Calculated properties

Formula & Symmetry & Case & Theory & Remark & Result & experimental value \\
\hline
B1 Rh2 Zn1 & P2₁/m & neutral vacancy on the zinc sublattice, vs. pure elements, 32 atoms/cell & HSE & doubtful: it includes the strain energy of another functional's geometry & defect formation energy 2.3 eV & - \\
Pd12 Ti3 Zr1 & P-3m1 & - & EAM (force field) & - & volume 16 Å³/atom & - \\
Br1 Cl2 Cs1 Pb1 & P4/mbm & (100) surface plane, 7.7 Å thin film & r²SCAN & - & calculated smallest direct gap 3.311 eV & bulk Br1 Cl2 Cs1 Pb1 (alloy, Pnma): band gap 2.88 eV \\
SnTe (stannous telluride) & Pnma & substitutional aluminum impurity at the tin site, substitution level 1/16 & rVV10 & - & substitution energy 0.6 eV & - \\